With r2SCAN+U, we obtain for CaV2O5 (calcium vanadium oxide) (Pmmn) a phonon cut-off frequency ν_max of 1010 cm⁻¹, a maximum ωLO(Γ) of 1008 cm⁻¹, a phonon band centre of 395 cm⁻¹, a θD (from mean phonon frequency) of 757 K, a maximum phonon gap of 134 cm⁻¹ and an energy of zero-point lattice vibrations of 73.4 meV per atom.
Calculations on MgNiO2 (magnesium nickel oxide) (P4/mmm) with r2SCAN+U yield a phonon cut-off frequency ν_max of 642 cm⁻¹, a maximum ωLO(Γ) of 642 cm⁻¹, a phonon band centre of 365 cm⁻¹, a θD (from mean phonon frequency) of 700 K, a maximum phonon gap of 0 cm⁻¹ and an energy of zero-point lattice vibrations of 67.8 meV per atom.
With DFT-r2SCAN, we obtain for KLiS (potassium lithium sulfide) (P4/nmm) a phonon cut-off frequency ν_max of 438 cm⁻¹, a maximum ωLO(Γ) of 438 cm⁻¹, a phonon band centre of 211 cm⁻¹, a θD (from mean phonon frequency) of 404 K, a maximum phonon gap of 33 cm⁻¹ and an energy of zero-point lattice vibrations of 39.2 meV per atom.
Calculations on NiMgGe2O6 (C2/c) with r2SCAN+U yield a phonon cut-off frequency ν_max of 919 cm⁻¹, a maximum ωLO(Γ) of 904 cm⁻¹, a phonon band centre of 401 cm⁻¹, a θD (from mean phonon frequency) of 770 K, a maximum phonon gap of 163 cm⁻¹ and an energy of zero-point lattice vibrations of 74.7 meV per atom.
Calculations on CaAgAs (calcium silver arsenide) (Pnma) with DFT-r2SCAN (remark: may be too low, without LO-TO splitting) yield a phonon cut-off frequency ν_max of 237 cm⁻¹.
Calculations on ZnNi3O7 (zinc nickel oxide) (R-3) with r2SCAN+U yield a phonon cut-off frequency ν_max of 734 cm⁻¹, a maximum ωLO(Γ) of 725 cm⁻¹, a phonon band centre of 448 cm⁻¹, a θD (from mean phonon frequency) of 859 K, a maximum phonon gap of 38 cm⁻¹ and an energy of zero-point lattice vibrations of 83.3 meV per atom.
With DFT-r2SCAN, we obtain for C15 ZrFe2 (Fd-3m) a phonon cut-off frequency ν_max of 329 cm⁻¹, a phonon band centre of 195 cm⁻¹, a θD (from mean phonon frequency) of 374 K, a maximum phonon gap of 0 cm⁻¹, an energy of zero-point lattice vibrations of 36.3 meV per atom and a specific heat capacity at constant volume cV (T = 298 K) of 0.341 kJ/(kg K). When ZrFe2 (Fd-3m) is measured, the Debye temperature is 432 K (polycrystal, from elastic constants, from sound velocities).
Calculations on HoTiSi (holmium titanium silicide) (P4/nmm) with DFT-r2SCAN yield a phonon cut-off frequency ν_max of 320 cm⁻¹, a phonon band centre of 194 cm⁻¹, a θD (from mean phonon frequency) of 372 K, a maximum phonon gap of 32 cm⁻¹, an energy of zero-point lattice vibrations of 36.1 meV per atom and a specific heat capacity at constant volume cV (T = 298 K) of 0.286 kJ/(kg K).
Calculations on Ni2ZnGe (nickel zinc germanide) (Fm-3m) with DFT-r2SCAN yield a phonon cut-off frequency ν_max of 248 cm⁻¹, a phonon band centre of 154 cm⁻¹, a θD (from mean phonon frequency) of 296 K, a maximum phonon gap of 0 cm⁻¹, an energy of zero-point lattice vibrations of 28.7 meV per atom and a specific heat capacity at constant volume cV (T = 298 K) of 0.371 kJ/(kg K).
With DFT-r2SCAN, we obtain for Eu2H3Br (P-3m1) a phonon cut-off frequency ν_max of 1088 cm⁻¹, a maximum ωLO(Γ) of 1088 cm⁻¹, a phonon band centre of 466 cm⁻¹, a θD (from mean phonon frequency) of 893 K, a maximum phonon gap of 339 cm⁻¹ and an energy of zero-point lattice vibrations of 86.6 meV per atom.
Calculations on LaNiIO6 (P312) with DFT-r2SCAN yield a phonon cut-off frequency ν_max of 741 cm⁻¹, a phonon band centre of 363 cm⁻¹, a θD (from mean phonon frequency) of 697 K, a maximum phonon gap of 34 cm⁻¹, an energy of zero-point lattice vibrations of 67.6 meV per atom and a specific heat capacity at constant volume cV (T = 298 K) of 0.403 kJ/(kg K).
With DFT-r2SCAN, we obtain for Ni2WC8N8 (I4/mcm) a phonon cut-off frequency ν_max of 2261 cm⁻¹, a phonon band centre of 609 cm⁻¹, a θD (from mean phonon frequency) of 1168 K, a maximum phonon gap of 1605 cm⁻¹, an energy of zero-point lattice vibrations of 113.2 meV per atom and a specific heat capacity at constant volume cV (T = 298 K) of 0.623 kJ/(kg K).
Calculations on BaCa2O3 (barium calcium oxide) (P-3m1) with DFT-r2SCAN yield a phonon cut-off frequency ν_max of 515 cm⁻¹, a maximum ωLO(Γ) of 515 cm⁻¹, a phonon band centre of 239 cm⁻¹, a θD (from mean phonon frequency) of 459 K, a maximum phonon gap of 0 cm⁻¹ and an energy of zero-point lattice vibrations of 44.5 meV per atom.
With DFT-r2SCAN, we obtain for La2CuSe4O12 (P2_1/c) a phonon cut-off frequency ν_max of 845 cm⁻¹, a phonon band centre of 344 cm⁻¹, a θD (from mean phonon frequency) of 661 K, a maximum phonon gap of 93 cm⁻¹, an energy of zero-point lattice vibrations of 64.0 meV per atom and a specific heat capacity at constant volume cV (T = 298 K) of 0.429 kJ/(kg K).
With r2SCAN+U, we obtain for BaMnRuO6 (barium manganese ruthenium oxide) (P312) (remark: has imaginary modes; may be too low, without LO-TO splitting) a phonon cut-off frequency ν_max of 713 cm⁻¹.
Calculations on VSbO5 (C2/c) with DFT-r2SCAN yield a phonon cut-off frequency ν_max of 1002 cm⁻¹, a maximum ωLO(Γ) of 1002 cm⁻¹, a phonon band centre of 416 cm⁻¹, a θD (from mean phonon frequency) of 798 K, a maximum phonon gap of 201 cm⁻¹ and an energy of zero-point lattice vibrations of 77.3 meV per atom.
Calculations on CdCu2SiTeS3 (Cm) with DFT-r2SCAN yield a phonon cut-off frequency ν_max of 505 cm⁻¹, a maximum ωLO(Γ) of 505 cm⁻¹, a phonon band centre of 199 cm⁻¹, a θD (from mean phonon frequency) of 382 K, a maximum phonon gap of 89 cm⁻¹ and an energy of zero-point lattice vibrations of 37.0 meV per atom.
Calculations on BiSnBS4 (P21) with r2SCAN+rVV10 yield a phonon cut-off frequency ν_max of 899 cm⁻¹, a maximum ωLO(Γ) of 899 cm⁻¹, a phonon band centre of 251 cm⁻¹, a θD (from mean phonon frequency) of 481 K, a maximum phonon gap of 392 cm⁻¹ and an energy of zero-point lattice vibrations of 46.7 meV per atom.
Calculations on Y3O2F5 (Pnma) with DFT-r2SCAN yield a phonon cut-off frequency ν_max of 626 cm⁻¹, a maximum ωLO(Γ) of 626 cm⁻¹, a phonon band centre of 287 cm⁻¹, a θD (from mean phonon frequency) of 551 K, a maximum phonon gap of 7 cm⁻¹ and an energy of zero-point lattice vibrations of 53.4 meV per atom.
Calculations on Mg4NiO5 (magnesium nickel oxide) (C2/m) with r2SCAN+U yield a phonon cut-off frequency ν_max of 684 cm⁻¹, a maximum ωLO(Γ) of 680 cm⁻¹, a phonon band centre of 387 cm⁻¹, a θD (from mean phonon frequency) of 742 K, a maximum phonon gap of 0 cm⁻¹ and an energy of zero-point lattice vibrations of 72.0 meV per atom.
Calculations on NiRh2S4 (Fd-3m) with DFT-r2SCAN yield a phonon cut-off frequency ν_max of 372 cm⁻¹, a phonon band centre of 239 cm⁻¹, a θD (from mean phonon frequency) of 458 K, a maximum phonon gap of 64 cm⁻¹, an energy of zero-point lattice vibrations of 44.4 meV per atom and a specific heat capacity at constant volume cV (T = 298 K) of 0.394 kJ/(kg K).
With DFT-r2SCAN, we obtain for AgTeO4 (P2_1/c) (remark: may be too low, without LO-TO splitting) a phonon cut-off frequency ν_max of 752 cm⁻¹.
Calculations on TlAgZnF6 (thallium silver zinc fluoride) (P-31c) with DFT-r2SCAN yield a phonon cut-off frequency ν_max of 435 cm⁻¹, a maximum ωLO(Γ) of 435 cm⁻¹, a phonon band centre of 214 cm⁻¹, a θD (from mean phonon frequency) of 411 K, a maximum phonon gap of 30 cm⁻¹ and an energy of zero-point lattice vibrations of 39.8 meV per atom.
With r2SCAN+rVV10, we obtain for CdS (cadmium sulfide) (R3m) a phonon cut-off frequency ν_max of 301 cm⁻¹, a phonon band centre of 174 cm⁻¹, a θD (from mean phonon frequency) of 334 K, a maximum phonon gap of 87 cm⁻¹, an energy of zero-point lattice vibrations of 32.4 meV per atom and a specific heat capacity at constant volume cV (T = 298 K) of 0.320 kJ/(kg K). Experimentally, CdS (P63mc) has a Debye temperature of 219 K.
Calculations on Eu4OCl6 (P6_3mc) with r2SCAN+rVV10 yield a phonon cut-off frequency ν_max of 408 cm⁻¹, a maximum ωLO(Γ) of 408 cm⁻¹, a phonon band centre of 151 cm⁻¹, a θD (from mean phonon frequency) of 290 K, a maximum phonon gap of 136 cm⁻¹ and an energy of zero-point lattice vibrations of 28.1 meV per atom.
Calculations on AlLiAs2O7 (C2) with DFT-r2SCAN yield a phonon cut-off frequency ν_max of 1042 cm⁻¹, a maximum ωLO(Γ) of 1042 cm⁻¹, a phonon band centre of 443 cm⁻¹, a θD (from mean phonon frequency) of 850 K, a maximum phonon gap of 147 cm⁻¹ and an energy of zero-point lattice vibrations of 82.4 meV per atom.
With r2SCAN+rVV10, we obtain for BiInS3 (bismuth indium sulfide) (P2_1/m) a phonon cut-off frequency ν_max of 311 cm⁻¹, a phonon band centre of 168 cm⁻¹, a θD (from mean phonon frequency) of 322 K, a maximum phonon gap of 0 cm⁻¹, an energy of zero-point lattice vibrations of 31.2 meV per atom and a specific heat capacity at constant volume cV (T = 298 K) of 0.278 kJ/(kg K).
Calculations on NaCl-type MnTe with r2SCAN+rVV10 yield a phonon cut-off frequency ν_max of 191 cm⁻¹, a maximum ωLO(Γ) of 191 cm⁻¹, a phonon band centre of 105 cm⁻¹, a θD (from mean phonon frequency) of 202 K, a maximum phonon gap of 0 cm⁻¹ and an energy of zero-point lattice vibrations of 19.6 meV per atom. Experimentally, MnTe (P63/mmc) has a Debye temperature of 166 K (calorimetric, from heat capacity at 80 to 100 K).
Calculations on double perovskite NbGdSr2O6 with DFT-r2SCAN yield a phonon cut-off frequency ν_max of 770 cm⁻¹, a phonon band centre of 290 cm⁻¹, a θD (from mean phonon frequency) of 556 K, a maximum phonon gap of 140 cm⁻¹, an energy of zero-point lattice vibrations of 53.9 meV per atom and a specific heat capacity at constant volume cV (T = 298 K) of 0.396 kJ/(kg K).
Calculations on NbNiSi (niobium nickel silicide) (Pnma) with DFT-r2SCAN yield a phonon cut-off frequency ν_max of 427 cm⁻¹, a phonon band centre of 250 cm⁻¹, a θD (from mean phonon frequency) of 480 K, a maximum phonon gap of 104 cm⁻¹, an energy of zero-point lattice vibrations of 46.5 meV per atom and a specific heat capacity at constant volume cV (T = 298 K) of 0.364 kJ/(kg K).
Calculations on Sr2MnO6H6 (P2_1/c) with r2SCAN+U yield a phonon cut-off frequency ν_max of 3745 cm⁻¹, a maximum ωLO(Γ) of 3745 cm⁻¹, a phonon band centre of 824 cm⁻¹, a θD (from mean phonon frequency) of 1581 K, a maximum phonon gap of 2611 cm⁻¹ and an energy of zero-point lattice vibrations of 153.2 meV per atom.
Calculations on RbCuCl3 (C2/c) with r2SCAN+rVV10 yield a phonon cut-off frequency ν_max of 304 cm⁻¹, a maximum ωLO(Γ) of 304 cm⁻¹, a phonon band centre of 140 cm⁻¹, a θD (from mean phonon frequency) of 268 K, a maximum phonon gap of 35 cm⁻¹ and an energy of zero-point lattice vibrations of 26.0 meV per atom.